compound, space group, method, G [GPa], Young's modulus [GPa], measured
CsTbZnSe3, Cmcm, r²SCAN+rVV10, 19, 47, -
AgCuAl2S4, I-42m, DFT (r2SCAN), 28, 76, -
HfZrB4, Pmmm, DFT (r2SCAN), 246, 555, "HfZrB4 (alloy, P6/mmm): Young's modulus = 528.2 GPa (98% dense, micro-indentation)"
CaRu2GeN, Cmcm, DFT (r2SCAN), 62, 165, -
Mn5Fe3, Cmmm, DFT (r2SCAN), 66, 168, -
Y2CoRu3, R-3m, r²SCAN+rVV10, 39, 107, -
DyIr6B4, P6/mmm, DFT (r2SCAN), 132, 337, -
MgTe, Fm-3m, r²SCAN+rVV10, 35, 86, -